Computed values

## Sr<sub>2</sub>ScTaO<sub>6</sub> (P4/mmm)
SevenNet-l3i5+D3(BJ) (machine-learned potential) results
Voigt–Reuss–Hill shear modulus: 88.28 GPa
Young's modulus (Voigt–Reuss–Hill average): 222.8 GPa
c<sub>11</sub>: 334.1 GPa
c<sub>12</sub>: 79.93 GPa
c<sub>13</sub>: 72.59 GPa
c<sub>33</sub>: 290.6 GPa

## PtPd<sub>3</sub>Ge<sub>2</sub>Si<sub>2</sub> (Amm2)
MACE-MPA-0 (machine-learned potential) results
Voigt–Reuss–Hill shear modulus: 47.86 GPa
Young's modulus (Voigt–Reuss–Hill average): 128.4 GPa
Hill-averaged Poisson ratio: 0.341
isotropic aggregate V<sub>P</sub>: 4.485 km/s
polycrystalline shear wave velocity: 2.202 km/s
Debye temperature (elastic): 298.2 K

## CuCr4AlTe8 (F-43m)
MACE-MPA-0 (machine-learned potential) results
Voigt–Reuss–Hill shear modulus: 22.08 GPa
Young's modulus (Voigt–Reuss–Hill average): 58.56 GPa
c<sub>11</sub>: 81.76 GPa
c<sub>12</sub>: 43.29 GPa
c<sub>44</sub>: 24.21 GPa

## Hf1 Nb1 O6 Sr2 (P4/m, #83)
MACE-MPA-0 (machine-learned potential) results
Voigt–Reuss–Hill shear modulus: 80.47 GPa
Young's modulus (Voigt–Reuss–Hill average): 204.9 GPa
c<sub>11</sub>: 226.9 GPa
c<sub>12</sub>: 99.49 GPa
c<sub>13</sub>: 96.23 GPa
c<sub>33</sub>: 337.5 GPa

## Ta<sub>3</sub>TiB<sub>4</sub> (Pm-3m)
PET-OMat-S (machine-learned potential) results
Voigt–Reuss–Hill shear modulus: 126.1 GPa
Young's modulus (Voigt–Reuss–Hill average): 319.0 GPa
c<sub>11</sub>: 496.2 GPa
c<sub>12</sub>: 91.77 GPa
c<sub>44</sub>: 90.99 GPa
Hill-averaged Poisson ratio: 0.265

## zirconium orthosilicate (ZrSiO<sub>4</sub>) (Cmmm)
PBE results
Voigt–Reuss–Hill shear modulus: 121.0 GPa
Young's modulus (Voigt–Reuss–Hill average): 309.0 GPa
Hill-averaged Poisson ratio: 0.277
isotropic aggregate V<sub>P</sub>: 9.030 km/s
polycrystalline shear wave velocity: 5.015 km/s
experiment: ZrSiO4 (I41/amd): shear modulus = 109.3 GPa (single crystal, 295 K, Voigt-Reuss-Hill average of measured adiabatic elastic constants); ZrSiO4 (zircon, I41/amd): Young's modulus = 165 GPa (ceramic, 298 K), Poisson's ratio = 0.25 (298 K); ZrSiO4 (zircon, metamict): longitudinal speed of sound = 8.308 km/s (single crystal, 298 K, metamict (radiation-damaged), Hill average from single-crystal elastic constants, ultrasonic pulse), transverse speed of sound = 4.479 km/s (single crystal, 298 K, metamict (radiation-damaged), Hill average from single-crystal elastic constants, ultrasonic pulse)

## Cr<sub>6</sub>GaPb (Pm-3)
PET-OMat-S (machine-learned potential) results
Voigt–Reuss–Hill shear modulus: 66.95 GPa
Young's modulus (Voigt–Reuss–Hill average): 176.2 GPa
c<sub>11</sub>: 275.3 GPa
c<sub>12</sub>: 101.3 GPa
c<sub>44</sub>: 56.13 GPa
Hill-averaged Poisson ratio: 0.316

## ZrWS<sub>2</sub> (Pmm2)
PET-MAD-S 1.6 (machine-learned potential) results
Voigt–Reuss–Hill shear modulus: 69.92 GPa
Young's modulus (Voigt–Reuss–Hill average): 184.0 GPa
Hill-averaged Poisson ratio: 0.316
isotropic aggregate V<sub>P</sub>: 5.418 km/s
polycrystalline shear wave velocity: 2.812 km/s
Debye temperature (elastic): 372.4 K

## Ag3BiO3 (R3c)
MACE-MPA-0 (machine-learned potential) results
Voigt–Reuss–Hill shear modulus: 5.59 GPa
Young's modulus (Voigt–Reuss–Hill average): 15.50 GPa
c<sub>11</sub>: 31.73 GPa
c<sub>12</sub>: 13.40 GPa
c<sub>13</sub>: 21.98 GPa
c<sub>33</sub>: 27.25 GPa

## Mg<sub>2</sub>CdSn<sub>2</sub>S<sub>5</sub> (I4/mmm)
PET-OMat-S (machine-learned potential) results
Voigt–Reuss–Hill shear modulus: 24.97 GPa
Young's modulus (Voigt–Reuss–Hill average): 64.98 GPa
c<sub>11</sub>: 102.6 GPa
c<sub>12</sub>: 48.90 GPa
c<sub>13</sub>: 25.62 GPa
c<sub>33</sub>: 89.88 GPa

## MgCdCo<sub>2</sub>O<sub>4</sub> (P3m1)
PET-OMat-S (machine-learned potential) results
remark: not the ground state
Voigt–Reuss–Hill shear modulus: 25.21 GPa
Young's modulus (Voigt–Reuss–Hill average): 70.18 GPa
c<sub>11</sub>: 138.9 GPa
c<sub>12</sub>: 90.47 GPa
c<sub>13</sub>: 86.77 GPa
c<sub>33</sub>: 169.8 GPa

## Y<sub>2</sub>TaNbO<sub>8</sub> (Immm)
MACE-MPA-0 (machine-learned potential) results
Voigt–Reuss–Hill shear modulus: 72.06 GPa
Young's modulus (Voigt–Reuss–Hill average): 188.9 GPa
Hill-averaged Poisson ratio: 0.311
isotropic aggregate V<sub>P</sub>: 6.690 km/s
polycrystalline shear wave velocity: 3.505 km/s
Debye temperature (elastic): 488.1 K

## K4Ag2AsBi (Amm2)
PET-MAD-S 1.6+D3(BJ) (machine-learned potential) results
Voigt–Reuss–Hill shear modulus: 8.30 GPa
Young's modulus (Voigt–Reuss–Hill average): 21.99 GPa
Hill-averaged Poisson ratio: 0.325
isotropic aggregate V<sub>P</sub>: 2.726 km/s
polycrystalline shear wave velocity: 1.388 km/s
Debye temperature (elastic): 146.4 K

## InAlN2 (P3m1)
PET-OMAD-S (machine-learned potential) results
Voigt–Reuss–Hill shear modulus: 71.47 GPa
Young's modulus (Voigt–Reuss–Hill average): 186.5 GPa
c<sub>11</sub>: 253.5 GPa
c<sub>12</sub>: 114.8 GPa
c<sub>13</sub>: 94.05 GPa
c<sub>33</sub>: 325.1 GPa

## sodium bismuth sulfide (NaBiS<sub>2</sub>) (Cccm)
MACE-MPA-0 (machine-learned potential) results
Voigt–Reuss–Hill shear modulus: 26.12 GPa
Young's modulus (Voigt–Reuss–Hill average): 64.88 GPa
highest Γ-point phonon frequency of the simulation cell: 266.2 1/cm
energy relative to the ordered I41/amd structure: -9.013 meV per atom

## Sc<sub>2</sub>V<sub>2</sub>PtCu (P4/mmm)
PET-OMat-S (machine-learned potential) results
Voigt–Reuss–Hill shear modulus: 32.79 GPa
Young's modulus (Voigt–Reuss–Hill average): 88.34 GPa
c<sub>11</sub>: 116.5 GPa
c<sub>12</sub>: 80.29 GPa
c<sub>13</sub>: 90.04 GPa
c<sub>33</sub>: 112.8 GPa

## Cd4Zn3S7 (Imm2)
Stillinger-Weber (force field) results
Voigt–Reuss–Hill shear modulus: 36.03 GPa
Young's modulus (Voigt–Reuss–Hill average): 92.26 GPa
Hill-averaged Poisson ratio: 0.280
isotropic aggregate V<sub>P</sub>: 5.085 km/s
polycrystalline shear wave velocity: 2.809 km/s
Debye temperature (elastic): 329.6 K

## CrPdOSe (Pm)
PET-OMat-S (machine-learned potential) results
remark: doubtful: it relaxed to a cell whose proportions differ from the given one's by over 8%
Voigt–Reuss–Hill shear modulus: 52.81 GPa
Young's modulus (Voigt–Reuss–Hill average): 134.1 GPa
Hill-averaged Poisson ratio: 0.269
isotropic aggregate V<sub>P</sub>: 5.041 km/s
polycrystalline shear wave velocity: 2.833 km/s
Debye temperature (elastic): 372.6 K

## Co<sub>3</sub>NiAl<sub>4</sub> (R3)
PET-OMat-S (machine-learned potential) results
Voigt–Reuss–Hill shear modulus: 68.54 GPa
Young's modulus (Voigt–Reuss–Hill average): 179.3 GPa
c<sub>11</sub>: 241.3 GPa
c<sub>12</sub>: 112.7 GPa
c<sub>13</sub>: 110.9 GPa
c<sub>33</sub>: 249.8 GPa

## Sr<sub>2</sub>NbZrO<sub>6</sub> (P4/mmm)
MACE-MPA-0 (machine-learned potential) results
Voigt–Reuss–Hill shear modulus: 77.58 GPa
Young's modulus (Voigt–Reuss–Hill average): 200.1 GPa
c<sub>11</sub>: 316.3 GPa
c<sub>12</sub>: 81.00 GPa
c<sub>13</sub>: 81.96 GPa
c<sub>33</sub>: 306.5 GPa

## PdPtSbSn (P3m1)
PET-OMAD-S (machine-learned potential) results
Voigt–Reuss–Hill shear modulus: 38.72 GPa
Young's modulus (Voigt–Reuss–Hill average): 104.9 GPa
c<sub>11</sub>: 155.1 GPa
c<sub>12</sub>: 101.3 GPa
c<sub>13</sub>: 91.74 GPa
c<sub>33</sub>: 205.5 GPa

## NaH<sub>2</sub>Sb<sub>3</sub>O<sub>9</sub> (P-1)
SevenNet-l3i5 (machine-learned potential) results
Voigt–Reuss–Hill shear modulus: 16.54 GPa
Young's modulus (Voigt–Reuss–Hill average): 42.09 GPa
Hill-averaged Poisson ratio: 0.273
isotropic aggregate V<sub>P</sub>: 3.513 km/s
polycrystalline shear wave velocity: 1.964 km/s
Debye temperature (elastic): 271.4 K

## Cd2PI (R3m)
PET-OMat-S+D3(BJ) (machine-learned potential) results
Voigt–Reuss–Hill shear modulus: 7.52 GPa
Young's modulus (Voigt–Reuss–Hill average): 20.77 GPa
c<sub>11</sub>: 65.13 GPa
c<sub>12</sub>: 36.34 GPa
c<sub>13</sub>: 11.25 GPa
c<sub>33</sub>: 36.87 GPa

## AgLi (Pm-3m), on the lattice of AgMg
PET-OMat-S (machine-learned potential) results
Voigt–Reuss–Hill shear modulus: 7.22 GPa
Young's modulus (Voigt–Reuss–Hill average): 19.40 GPa
c<sub>11</sub>: 22.00 GPa
c<sub>12</sub>: 19.86 GPa
c<sub>44</sub>: 19.26 GPa
Hill-averaged Poisson ratio: 0.343

## Cd<sub>4</sub>SSe<sub>2</sub>Te (P3m1)
PET-OMat-S (machine-learned potential) results
Voigt–Reuss–Hill shear modulus: 15.49 GPa
Young's modulus (Voigt–Reuss–Hill average): 41.52 GPa
c<sub>11</sub>: 64.54 GPa
c<sub>12</sub>: 34.66 GPa
c<sub>13</sub>: 29.31 GPa
c<sub>33</sub>: 73.67 GPa

## ScAl<sub>3</sub>O<sub>6</sub> (R-3)
SevenNet-l3i5 (machine-learned potential) results
Voigt–Reuss–Hill shear modulus: 106.2 GPa
Young's modulus (Voigt–Reuss–Hill average): 265.2 GPa
c<sub>11</sub>: 391.6 GPa
c<sub>12</sub>: 127.2 GPa
c<sub>13</sub>: 66.91 GPa
c<sub>33</sub>: 303.0 GPa

## RuCoAl<sub>2</sub> (I4/mmm)
MACE-MPA-0 (machine-learned potential) results
Voigt–Reuss–Hill shear modulus: 118.2 GPa
Young's modulus (Voigt–Reuss–Hill average): 295.4 GPa
c<sub>11</sub>: 359.5 GPa
c<sub>12</sub>: 102.2 GPa
c<sub>13</sub>: 129.9 GPa
c<sub>33</sub>: 323.0 GPa

## TlCaF3 (Pm-3m), on the lattice of CsCaF3
PET-OMat-S (machine-learned potential) results
Voigt–Reuss–Hill shear modulus: 21.05 GPa
Young's modulus (Voigt–Reuss–Hill average): 53.70 GPa
c<sub>11</sub>: 80.08 GPa
c<sub>12</sub>: 19.87 GPa
c<sub>44</sub>: 16.51 GPa
Hill-averaged Poisson ratio: 0.276

## Ga<sub>6</sub>Sb<sub>5</sub>Bi (P-4m2)
PET-OMAD-S (machine-learned potential) results
Voigt–Reuss–Hill shear modulus: 24.23 GPa
Young's modulus (Voigt–Reuss–Hill average): 61.98 GPa
c<sub>11</sub>: 83.62 GPa
c<sub>12</sub>: 20.26 GPa
c<sub>13</sub>: 36.17 GPa
c<sub>33</sub>: 68.15 GPa

## GeHf<sub>5</sub>N<sub>8</sub> (Pm)
PET-OMat-S+D3(BJ) (machine-learned potential) results
Voigt–Reuss–Hill shear modulus: 45.88 GPa
Young's modulus (Voigt–Reuss–Hill average): 123.9 GPa
Hill-averaged Poisson ratio: 0.351
isotropic aggregate V<sub>P</sub>: 4.870 km/s
polycrystalline shear wave velocity: 2.335 km/s
Debye temperature (elastic): 315.7 K

## FeRu (Pm-3m)
PET-OMat-S (machine-learned potential) results
Voigt–Reuss–Hill shear modulus: 91.36 GPa
Young's modulus (Voigt–Reuss–Hill average): 235.0 GPa
energy relative to the P4/nmm phase: 66.36 meV per atom
Hill-averaged Poisson ratio: 0.286
isotropic aggregate V<sub>P</sub>: 5.507 km/s
polycrystalline shear wave velocity: 3.014 km/s

## NaZnAs (P4/nmm)
PET-OMat-S (machine-learned potential) results
Voigt–Reuss–Hill shear modulus: 20.11 GPa
Young's modulus (Voigt–Reuss–Hill average): 50.46 GPa
c<sub>11</sub>: 70.84 GPa
c<sub>12</sub>: 14.96 GPa
c<sub>13</sub>: 19.20 GPa
c<sub>33</sub>: 60.36 GPa